Compound; Space group; Case; Theory; Remark; Result; experimental value
2H-tungsten diselenide; P63/mmc, no. 194; -; PBE+D3(BJ); -; "lowest optical phonon at the zone centre (negative if imaginary) 26.55 cm⁻¹; mean electronic relative permittivity 13.08; long-wavelength refractive index (mean over directions) 3.616"; refractive index 4.5 (at 589 nm, only one index listed)
InScO3; C2/m, no. 12; constrained to the InGaO3 lattice; PBEsol; -; electron effective mass 0.43 electron masses; -
MoSSe; P-6m2, no. 187; -0.75% (0001) biaxial strain; LDA; -; "energy relative to the unstrained cell 1.788 meV/atom; mean in-plane stress, positive in tension -2.034 GPa"; -
Al2S3 (aluminum sulfide); P-3m1, no. 164; -; PBE0; -; theoretical smallest direct gap 3.438 eV; Al2S3 (P61): band gap 4.1 eV
RhCuAl; P3m1, no. 156; -; MACE-MPA-0 (machine-learned potential); -; elastic constant C44 53.23 GPa; -
ordered In0.5Ga0.5As; Cm, no. 8; -; MACE-MPA-0 (machine-learned potential); -; formation energy -0.28 eV per atom; -
ordered Ga0.5In0.5Sb; P3m1, no. 156; -; PET-OMat-S (machine-learned potential); -; bulk modulus 39 GPa; -
TaSnPt2Te8; P2/m, no. 10; -0.75% (001) biaxial strain; vdW-DF-cx; -; theoretical band gap 0.00 eV; -
In2ScAlO6; P-6m2, no. 187; -; rSCAN; doubtful: it includes the strain energy of another functional's geometry; formation energy -2.69 eV per atom; -
CuWO3; Pm-3m, no. 221; -; LDA; -; density of states within about 0.2 eV of the Fermi level 0.230 states/eV per atom; -
tetragonal barium titanate; -; biaxially strained by +3% in the (100) plane, cell otherwise fixed; PBEsol; -; "mean distance to the nearest neighbour 2.090 Å; shortest distance from Ti to its first shell of neighbours 1.803 Å; longest distance from Ti to its first shell of neighbours 2.379 Å"; -
In4TeSe2S; P3m1, no. 156; -; PBEsol+D3; without LO-TO splitting; highest zone-center phonon 259 cm⁻¹; -
ordered Sc0.5Ga0.5N; P4/mmm, no. 123; constrained to the ScAlN2 lattice; PET-OMAD-S (machine-learned potential); -; lowest optical phonon at the zone centre (negative if imaginary) 168.1 cm⁻¹; -
fcc aluminum; -; -; revPBE; -; elastic constant C44 34.36 GPa; C44 28.34 GPa (single crystal, 300 K)
MgZn5O6; C222; +1.5% uniaxial strain along [001]; SevenNet-0 (machine-learned potential); -; "energy relative to the unstrained cell 0.448 meV/atom; uniaxial stress, positive in tension 0.796 GPa"; -
Ba2HfZrO6; P4/mmm; -0.8% biaxial strain in the (110) plane; PET-MAD-S 1.6 (machine-learned potential); -; volume 14.5 Å³ per atom; -
TiBiFe2O6; R3; -; PBE; -; magnetic moment 0.01 μB per atom; -
Ti2W3CN4; P3m1; -1.5% biaxial strain in the (0001) plane; PBEsol; -; strain normal to the (0001) plane 0.609 %; -
MnCo2Ni; P4/mmm, no. 123; -; MACE-MPA-0 (machine-learned potential); -; "elastic constant C44 129.2 GPa; Poisson's ratio (Hill average) 0.269; longitudinal speed of sound in a polycrystal 5.915 km/s; transverse speed of sound in a polycrystal 3.325 km/s; elastic Debye temperature 489.9 K"; -
CuInSSe; I212121, no. 24; -4.5% (001) biaxial strain; LDA; -; theoretical band gap 0.00 eV; unstrained CuInSSe (alloy, I-42d): band gap 1.2 eV
ordered GeS0.5Se0.5; R-3m, no. 166; pressure: 0.5 GPa; PBE; -; volume 21.7 Å³ per atom; -
TiNb5N6; P-6m2; -; PBE; -; density of states within about 0.4 eV of the Fermi level 0.278 states/eV per atom; -
Ti2Pt3Se10; P-3m1, no. 164; -1.2% (0001) biaxial strain; PBE+D3(BJ); -; "lattice constant a 3.632 Å; lattice constant c 26.75 Å; density 7.994 g/cm³; mean distance to the nearest neighbour 2.527 Å; shortest distance from Se to its first shell of neighbours 2.495 Å; longest distance from Se to its first shell of neighbours 2.580 Å"; -
vacancy-ordered double perovskite cesium tin(IV) iodide; -; -1% (110) biaxial strain; PBE; -; theoretical band gap 0.21 eV; -
L21 NiCo2Ge; -; -; MACE-MPA-0 (machine-learned potential); -; bulk modulus 225 GPa; -
MgZnSn2O6; R3, no. 146; biaxially strained by +3% in the (11-20) plane, cell otherwise fixed; rigid-ion Morse (force field); -; "energy relative to the unstrained cell 19.15 meV/atom; mean in-plane stress, positive in tension 8.157 GPa"; -
cubic perovskite lead metastannate; Pm-3m, no. 221; -; B3PW91; -; theoretical smallest direct gap 4.149 eV; PbSnO3 (Fd-3m): band gap 2.8 eV (powder, UV-vis diffuse reflectance)
CoNiSi4; I41/amd, no. 141; -; GFN1-xTB (tight binding); -; volume 14.2 Å³ per atom; -
BaSnZr2O6; Pmm2, no. 25; +1% (001) biaxial strain; PET-MAD-S 1.6 (machine-learned potential); -; volume 14.9 Å³ per atom; -
Sc2Ge2Te5; P-3m1, no. 164; -1% (11-20) biaxial strain; r2SCAN+rVV10; -; volume 28.2 Å³ per atom; -
Ba2LaCu2VO8; P4/mmm; -; MACE-MPA-0 (machine-learned potential); -; bulk modulus 104 GPa; -
YSc2In2N5; R-3m, no. 166; uniaxial strain ∥ [1-100]: +2%; PBEsol; -; mean transverse strain -0.459 %; -